Simulation summary

crystal	symmetry	case	measured	method	remark	result
LaYCo4Au4As4	#6	-	-	PW91	-	density of electronic states g(E) within roughly 0.4 eV on either side of the Fermi level 0.756 states/eV per atom; degree of spin polarisation around EF -24.11 %; largest atomic spin magnetic moment 0.687 μ_B
TaWMo2Se8	P3m1	-	-	optB88-vdW	-	density of electronic states g(E) within roughly 0.4 eV on either side of the Fermi level 0.199 states/eV per atom
Cu2NiTi3S8	#166	under biaxial strain of +1.6% in the (0001) plane	-	DFT-LDA	-	density of electronic states g(E) within roughly 0.4 eV on either side of the Fermi level 0.488 states/eV per atom; largest atomic spin magnetic moment 0.000 μ_B
ordered Ba0.5Sr0.5Mg2	#186	-	-	r2SCAN+rVV10	doubtful	density of electronic states g(E) within roughly 0.4 eV on either side of the Fermi level 0.741 states/eV per atom
La7Ni3	#186	under biaxial strain of +1% in the (10-10) plane	-	optB86b-vdW	-	density of electronic states g(E) within roughly 0.4 eV on either side of the Fermi level 1.192 states/eV per atom
CoRu3Si8	#166	in the CoNi3Si8 lattice	-	DFT (PBE)	-	density of electronic states g(E) within roughly 0.4 eV on either side of the Fermi level 0.476 states/eV per atom
ordered W0.5Mo0.5N	#164	-	-	SCAN	-	density of electronic states g(E) within roughly 0.4 eV on either side of the Fermi level 0.334 states/eV per atom
Ba4Sb3	#220	in the Ba4Bi3 lattice	-	DFT (PBEsol)	doubtful	density of electronic states g(E) within roughly 0.4 eV on either side of the Fermi level 0.645 states/eV per atom
Fe3IrPt3Ni5	#47	-	-	DFT (r2SCAN)	-	density of electronic states g(E) within roughly 0.4 eV on either side of the Fermi level 0.704 states/eV per atom; degree of spin polarisation around EF -36.48 %; largest atomic spin magnetic moment 3.313 μ_B
Hf2WVO8	Cmmm	+2% biaxial strain in the (100) plane	-	BLYP	-	density of electronic states g(E) within roughly 0.4 eV on either side of the Fermi level 0.489 states/eV per atom; degree of spin polarisation around EF 47.94 %; largest atomic spin magnetic moment 2.266 μ_B
Ta2Nb2ZrMoN6	#174	-	-	DFT (PBEsol)	-	density of electronic states g(E) within roughly 0.4 eV on either side of the Fermi level 0.137 states/eV per atom
ordered MnGa0.6Al0.4	#12	spin polarization neglected	-	LDA (VWN)	-	density of electronic states g(E) within roughly 0.4 eV on either side of the Fermi level 1.777 states/eV per atom
Mg3Ag13	P4mm	-1% biaxial strain in the (001) plane	-	DFT (PBEsol)	-	density of electronic states g(E) within roughly 0.4 eV on either side of the Fermi level 0.258 states/eV per atom; average in-plane stress (σxx + σyy)/2 (tensile > 0) -1.225 GPa
TaWMoAs3	#187	-	-	r2SCAN+SOC	-	density of electronic states g(E) within roughly 0.4 eV on either side of the Fermi level 0.448 states/eV per atom
CoPd3Cu2Sn6	#164	in the CoAg3Cu2Sn6 lattice	-	DFT (PBE)	-	density of electronic states g(E) within roughly 0.4 eV on either side of the Fermi level 0.615 states/eV per atom
PtSSe	#164	ordered P-3m1 structure with 25% unlike-atom pairs	-	PBE+D3(BJ)	doubtful	density of electronic states g(E) within roughly 0.4 eV on either side of the Fermi level 0.196 states/eV per atom
TiIrO4	#14	uniaxial strain ∥ [001]: -1.5%	-	DFT (PBEsol)	-	density of electronic states g(E) within roughly 0.4 eV on either side of the Fermi level 0.380 states/eV per atom; strain energy per atom 1.366 meV/atom; uniaxial tensile stress (negative in compression) -2.598 GPa
MnN (manganese mononitride)	#119	under biaxial strain of +0.75% in the (001) plane	unstrained MnN (theta-MnN, tetragonally distorted NaCl type, I4/mmm): ordered moment = 3.3 μB (for Mn, 300 K, neutron powder diffraction)	DFT (PBE)	-	density of electronic states g(E) within roughly 0.4 eV on either side of the Fermi level 0.876 states/eV per atom; largest atomic spin magnetic moment 1.617 μ_B; strain energy per atom 0.403 meV/atom; average in-plane stress (σxx + σyy)/2 (tensile > 0) 1.112 GPa
Nb5MoN6	#187	-	-	DFT-LDA	-	density of electronic states g(E) within roughly 0.4 eV on either side of the Fermi level 0.287 states/eV per atom
NbTi5O12	#12	under biaxial strain of -0.8% in the (001) plane	-	GFN1-xTB (tight binding)	doubtful: the average over energy may be far from the value at the Fermi level itself, and can even change the other way	density of electronic states g(E) within roughly 0.4 eV on either side of the Fermi level 0.299 states/eV per atom
Ca2OsO4	#64	-	-	optB88-vdW	-	density of electronic states g(E) within roughly 0.4 eV on either side of the Fermi level 0.444 states/eV per atom; degree of spin polarisation around EF -10.83 %; largest atomic spin magnetic moment 0.621 μ_B
ordered Mo0.25W0.75Te2	#6	uniaxial strain ∥ [100]: -3.6%	-	optB88-vdW	doubtful: the cells may differ in a second way, such as a distortion that only some of them made, so their differences needn't come from the stated change	density of electronic states g(E) within roughly 0.4 eV on either side of the Fermi level 0.265 states/eV per atom
Fe6PtPd5	#123	uniaxial strain ∥ [100]: -0.8%	-	DFT (PBE)	-	density of electronic states g(E) within roughly 0.4 eV on either side of the Fermi level 0.763 states/eV per atom; degree of spin polarisation around EF -56.92 %; largest atomic spin magnetic moment 2.938 μ_B; uniaxial tensile stress (negative in compression) -2.191 GPa
Fe5B2Si	#140	-	-	DFT (r2SCAN)	-	density of electronic states g(E) within roughly 0.4 eV on either side of the Fermi level 0.537 states/eV per atom; degree of spin polarisation around EF -39.40 %; largest atomic spin magnetic moment 2.587 μ_B
Au2AgIn3Sn6	#8	-	-	DFT (r2SCAN)	-	density of electronic states g(E) within roughly 0.4 eV on either side of the Fermi level 0.384 states/eV per atom
ThC12	#225	-	-	DFT (r2SCAN)	-	density of electronic states g(E) within roughly 0.4 eV on either side of the Fermi level 0.249 states/eV per atom
Ta2NbCN2	#8	-	-	DFT (PBE)	-	density of electronic states g(E) within roughly 0.4 eV on either side of the Fermi level 0.237 states/eV per atom; configurational energy (Amm2 ordering taken as zero) -3.195 meV/atom
B2 PtHf	#221	-	-	DFT (PBEsol)	-	density of electronic states g(E) within roughly 0.4 eV on either side of the Fermi level 0.847 states/eV per atom
WMoO4	Pnc2	on the lattice of WTiO4	-	RPBE	-	density of electronic states g(E) within roughly 0.4 eV on either side of the Fermi level 0.417 states/eV per atom
NbSiC2	#156	-	-	DFT (PBEsol)	-	density of electronic states g(E) within roughly 0.4 eV on either side of the Fermi level 0.415 states/eV per atom
NbSn2	#70	+2.4% [001] uniaxial strain, lateral dimensions fixed	-	vdW-DF2	-	density of electronic states g(E) within roughly 0.4 eV on either side of the Fermi level 0.547 states/eV per atom
Ni4AlAs3	#164	ordered P-3m1 structure with 25% unlike-atom pairs	-	DFT (r2SCAN)	-	density of electronic states g(E) within roughly 0.4 eV on either side of the Fermi level 0.487 states/eV per atom